DFT results

Compound & Symmetry & Case & Functional & Remark & Result & lab value \\
\hline
alpha-gadolinium metal & - & - & DFT (PBEsol) & - & mean atomic volume 30.6 Å³/atom & volume 33.05 Å³/atom (106 K, diffraction) \\
CoGa$_3$ & P4$_2$/mnm, #136 & - & BLYP & - & mean atomic volume 17.0 Å³/atom & volume 15.60 Å³/atom (diffraction) \\
α-dimanganese trioxide & Pbca, #61 & - & B3LYP & - & spin moment per Mn atom 3.35 μ_B & ordered moment 4.2 μB (for Mn, 2 K, neutron powder diffraction) \\
paraelectric SbSI & Pnma & on the r2SCAN+rVV10 structure & DFT (r2SCAN) & of the electrons alone, at long wavelengths & RI 3.01; birefringence Δn 0.952 & SbSI (phase not stated): refractive index 3.63 (single crystal, at 633 nm, middle principal value) \\
lanthanum nickel dicarbide & Amm2, #38 & - & r²SCAN+D4 & - & compressional wave velocity v$_p$ 6.20 km/s; transverse sound velocity 3.56 km/s; T$_D$ 487 K & Debye temperature 445 K (orthorhombic Amm2, calorimetric, low-temperature specific heat) \\
rhombohedral antimony tritelluride & - & - & rev-vdW-DF2 & - & compressional wave velocity v$_p$ 3.17 km/s; transverse sound velocity 1.86 km/s; T$_D$ 184 K & longitudinal speed of sound 2.95 km/s (polycrystal, 300 K, resonant ultrasound), transverse speed of sound 1.75 km/s (polycrystal, 300 K, resonant ultrasound), Debye temperature 160 K (approximate value) \\
ilmenite NaBiO3 & R-3 & - & hybrid DFT (HSE06) & - & calculated E$_g$ (direct) 2.83 eV & - \\
rock-salt NaF & Fm-3m & - & r²SCAN+rVV10 & without LO-TO splitting & top zone-centre optical mode 272 1/cm & highest zone-centre phonon 250.5 cm⁻¹ \\